Calculated properties

Measurements on LaCo2P2 (I4/mmm) find an ordered moment of 0.46 μB (single crystal, for Co, 2 K, spontaneous magnetisation per Co). We ran SOGGA on LaCo2P2 (P4/nmm) and found that its D(E) averaged from about 0.2 eV below to about 0.2 eV above EF is 0.588 states/eV per atom, its spin polarization P close to the Fermi level is 3.37 % and its maximum local spin moment is 0.672 μ_B. When the (11-20) surface of AgInSe2 (P3m1) (8.6 Å film) is calculated with PBEsol, the E_vac − E_VBM is 5.54 eV. We ran HSE06 on a neutral Cu-site vacancy (VCu) (next to 5 Cu and 7 Pt) in Pt2Cu (P3m1) (supercell of 36 atoms) and found that its D(E) averaged from about 0.4 eV below to about 0.4 eV above EF is 0.515 states/eV per atom. When a Pb substitutional on Pt (PbPt) in BaPtN (P42/mmc) (on 1 of 8 sublattice sites) is calculated with AM05 (remark: doubtful: it includes the strain energy of another functional's geometry), the ΔE_sub is 3.10 eV. We ran SOGGA on a P substitutional on Si (PSi) (site 4 of 6) in Si11C (P-4m2) (on 1 of 44 sublattice sites) (remark: doubtful: it includes the strain energy of another functional's geometry) and found that its ΔE_sub is -0.17 eV. When Mg3N2 (Ia-3) is measured, the band gap is 2.8 eV. We ran DD-r2SCANH on α-Mg3N2 and found that its computed largest spacing between adjacent energy levels near the Fermi level is 3.539 eV and its computed HOMO-LUMO gap is 3.539 eV. When a MgIn3Sn2(010) slab (Cmmm) (14.3 Å thick film) is calculated with r2SCAN (remark: doubtful), the surface energy is 0.31 J m-2. When the (11-20) surface of LaAu2In (P63/mmc) (12.0 Å film) is calculated with r2SCAN+D4+SOC, the D(E) averaged from about 0.2 eV below to about 0.2 eV above EF is 0.641 states/eV per atom.